DFT results

r2SCAN run on VWRh2 (P4/mmm) finished: volume = 14.0 Å³ per atom
r2SCAN run on melilite-type strontium zinc silicate finished: volume = 13.8 Å³ per atom
r2SCAN run on Na5LaW4O16 (I41/a) finished: volume = 14.9 Å³ per atom; vs experimental value: volume = 15.02 Å³/atom (300 K, diffraction)
r²SCAN+rVV10 run on PS2 (P21) finished: volume = 22.2 Å³ per atom
r2SCAN run on Rb4YPu3O12 (I4/mmm) finished: volume = 15.9 Å³ per atom
r2SCAN run on La2Rh4Ge3As (P-4m2) finished: volume = 18.6 Å³ per atom
r²SCAN+U run on Sr6Mn3FeO14 (Amm2) finished: volume = 12.2 Å³ per atom
r2SCAN run on Ba2Zn3Al4Sn (P-4m2) finished: volume = 23.3 Å³ per atom